Computed values

- ZrTiSe4 [I-4m2], +1.5% biaxial strain in the (001) plane: GFN1-xTB (tight binding) volume 23.7 Å³ per atom [expt.: unstrained ZrTiSe4 (P2/m): volume = 23.13 Å³/atom (diffraction)]
- SrCaHfIrO6 [I-4], +2.25% uniaxial strain along [100]: MACE-MPA-0 (machine-learned potential) volume 13.0 Å³ per atom